Computed values

cubic LuTl₃B (#221) by r2SCAN => ρ_calc 10.89 g/cm³, ΔE vs. competing phases 951 meV atom⁻¹, cohesive energy per atom 2.69 eV/atom, electronic DOS g(EF) 0.51 per eV per atom
tetragonal LiIrSi (#129) by PBE => cell volume per atom 16.4 Å3/atom
monoclinic UO₂Cl₂·H₂O (#11) by r2SCAN+rVV10 => magnetic moment per atom 0.00 Bohr magnetons per atom
cubic LiMnCuGe (#216) by r2SCAN => ΔE vs. competing phases 69 meV atom⁻¹
rhombohedral Mn₂FeNbO₆ (#146) by r2SCAN+U => computed electronic band gap 1.97 eV
monoclinic AgGaSiTe₄ (#7) by r2SCAN => ρ_calc 5.37 g/cm³, ΔE vs. competing phases 15 meV atom⁻¹, cohesive energy per atom 3.01 eV/atom
hexagonal CsYSe₂ (#194) by r2SCAN+rVV10 => cell volume per atom 31.9 Å3/atom
monoclinic FeAs₄ (#12) by HSE06 => computed minimum vertical gap between the valence and conduction bands 0.84 eV
orthorhombic HgAu₂Se₂ (#64), species: O2, start: crystal by r2SCAN => negative of the reaction energy for O₂ uptake 2.08 eV per molecule, first-step O₂ uptake by mass 3.5 %
MgZn2-type ZrRu₂ by r2SCAN => formation energy per atom -0.40 eV/atom
Ca2InAl3P4 (P3m1) by r2SCAN => magnetic moment per atom 0.00 Bohr magnetons per atom
monoclinic LiCoVSiO₆ (#5) by r2SCAN+U => ρ_calc 3.54 g/cm³, ΔE vs. competing phases 39 meV atom⁻¹
Na3RhH4 (Immm) by r2SCAN => computed electronic band gap 0.00 eV
monoclinic KYCl₄ (#13) by r2SCAN0 => computed electronic band gap 7.54 eV
orthorhombic CsCoS₂ (#71) by r2SCAN => cell volume per atom 28.8 Å3/atom
rhombohedral LuSc₂Pt₄In (#160) by r2SCAN => computed electronic band gap 0.00 eV
Li2BaSiS4 (I-42m) by r2SCAN+rVV10 => cell volume per atom 21.7 Å3/atom
hexagonal Mn₃FeSb₄ (#194) by r2SCAN => computed electronic band gap 0.00 eV
tetragonal RbLiS (#129) by r2SCAN+rVV10 => shear elastic modulus 17 GPa, modulus of elasticity 43 GPa
tetragonal Li₂ThTeO₆ (#84) by r2SCAN => cell volume per atom 12.4 Å3/atom
hexagonal IrGe (#194) by r2SCAN => shear elastic modulus 77 GPa, modulus of elasticity 206 GPa
monoclinic SbOCl₇ (#8) by r2SCAN+D4 => ρ_calc 2.58 g/cm³
hexagonal Re₄P (#194) by PBE => formation energy per atom -0.08 eV/atom
trigonal NaGd(SO₄)₂·H₂O (#154) by r2SCAN+rVV10 => ρ_calc 3.77 g/cm³, ΔE vs. competing phases -6 meV atom⁻¹, cohesive energy per atom 4.83 eV/atom
cubic LiYPtGe (#216) by PBE => cell volume per atom 18.8 Å3/atom
orthorhombic CaFe₂Br₆ (#58) by r2SCAN+U+rVV10 => ρ_calc 4.33 g/cm³
orthorhombic V₂O₅ (#43) by HSE06 => computed electronic band gap 4.25 eV [experiment: V2O5 (orthorhombic layered (Pmmn)): optical gap = 2.3 eV (single crystal, 300 K, transmission EELS)]
tetragonal CuNiO₂ (#141) by r2SCAN => cell volume per atom 9.3 Å3/atom
hexagonal CuO (#180) by r2SCAN+rVV10 => magnetic moment per atom 0.00 Bohr magnetons per atom
YAg2BiSe4 (Cmm2) by r2SCAN+rVV10 => ρ_calc 6.88 g/cm³, ΔE vs. competing phases 36 meV atom⁻¹, cohesive energy per atom 3.85 eV/atom
cubic Rb₃(SO₄)F (#215) by r2SCAN => ρ_calc 3.45 g/cm³, ΔE vs. competing phases 34 meV atom⁻¹, cohesive energy per atom 4.13 eV/atom
FeCo2P6 (P21/c) by r2SCAN => ρ_calc 5.18 g/cm³, ΔE vs. competing phases 9 meV atom⁻¹, cohesive energy per atom 4.32 eV/atom